Simulation summary

formula	symmetry	measured	theory	remark	volume [A^3/atom]
orthorhombic perovskite BaTiO3	-	volume = 12.87 Å³/atom (diffraction)	GGA-PBEsol	-	12.7
KZnScCl6	C2	-	r²SCAN	-	27.5
Sc2CuGa2	P4/mbm	-	PET-OMat-S (machine-learned potential)	-	18.1
TiTaRu2Al4	P4mm	-	GGA-PBEsol	-	15.5
Sc3AuAl2	P4/mmm	-	PET-OMat-S (machine-learned potential)	-	19.5
ScRuC2	P4/nmm	-	r2SCAN+rVV10	-	11.6
Ti4AlC2S	P-6m2	-	r²SCAN	-	13.2
BeHg4S2Se3	Imm2	-	GGA-PBEsol	doubtful: it relaxed to a cell whose proportions differ from the given one's by over 8%	24.9
Mn4Co3Ni	P4/mmm	-	MACE-MPA-0 (machine-learned potential)	-	12.1
AgTlS	Pnma	-	PET-MAD-S 1.6 (machine-learned potential)	doubtful: it relaxed to a cell whose proportions differ from the given one's by over 8%	24.7
Hf2Zn2Ga	Cmmm	-	PET-OMat-S (machine-learned potential)	-	17.5
Lu2PdPtSi2	Pc	-	GGA-PBEsol	doubtful: it relaxed to a cell whose proportions differ from the given one's by over 8%	18.8
Ca2MnFe3C4	C2	-	PET-OMat-S (machine-learned potential)	-	11.3
Rb2BaCd2S4	C2/m	-	GGA-PBEsol	-	29.8
ordered In0.8Ga0.2As0.2Sb0.8	Imm2	-	GGA-PBEsol	-	32.1
Mg3La3Cu3As2P4	Cm	-	HSE06	-	21.3